DFT results

| formula | space group | system | functional | remark | result | experimental value |
|---|---|---|---|---|---|---|
| HgZnS₂ | Pmc2₁, no. 26 | - | DFT-LDA | - | calculated largest spacing between adjacent energy levels near the Fermi level 0.621 eV; calculated E_gap (HOMO-LUMO) 0.621 eV | - |
| CrB-type ZrAl | Cmcm | Ta substituting for Zr, 1 in 12 | r2SCAN+SOC | doubtful: it includes the strain energy of another functional's geometry | substitution energy 0.7 eV | - |
| KNaEuNbO5 | P4/nmm | (100) surface, 5.6 Å film | GGA-PBEsol | - | electron affinity 4.2 eV | - |
| magnesium thioaluminate (MgAl₂S₄) | I4̄2m, no. 121 | - | GW (G0W0 from HSE06) | - | calculated E_gap 5.0 eV | MgAl2S4 (Pnma): band gap = 4.33 eV (single crystal, 13 K, optical absorption) |
| Mg₂Cd₅S₅Se₂ | Cm, no. 8 | - | MACE-MPA-0 (machine-learned potential) | - | GH 15.01 GPa; Young's modulus (Voigt–Reuss–Hill average) 40.80 GPa; Poisson's ratio (Hill) 0.359 | - |
| Cd₂HgTe₃ | Pmn2₁, no. 31 | (100) face, 9.2 Å thick film | DFT-LDA | - | electron affinity 4.4 eV | - |
| Sc₂GeSe₄ | I4₁/amd, no. 141 | aluminum incorporated on the germanium sublattice (Al_{Ge}), 1/4 substitution | MACE-MPA-0+D3(BJ) (machine-learned potential) | - | substitution energy -1.2 eV | - |
| In₃GaO₆ | R3̄, no. 148 | germanium incorporated on the gallium sublattice (Ge_{Ga}) (site 2 of 2), 1/4 substitution | vdW-DF2 | doubtful | substitution energy 0.9 eV | - |
| Nb₅W₃ | P4/mmm, no. 123 | - | HSE | - | calculated E_gap 0.0 eV | - |
| Ta₂W₃Mo₃ | Pmm2, no. 25 | neutral oxygen interstitial (Oᵢ), 32-site supercell | r²SCAN | - | mean density of states in a window of roughly ±0.4 eV centred on EF 0.455 states/eV per atom | - |
| MgRh₃In₂ | P4/mmm, no. 123 | (110) face, 4.5 Å thick film | r²SCAN | - | electron work function 4.4 eV | - |
| Pd₇Te | Fm3̄m, no. 225 | - | rMS-RPBEl | doubtful: it includes the strain energy of another functional's geometry | formation energy from the elements -0.1 eV per atom | - |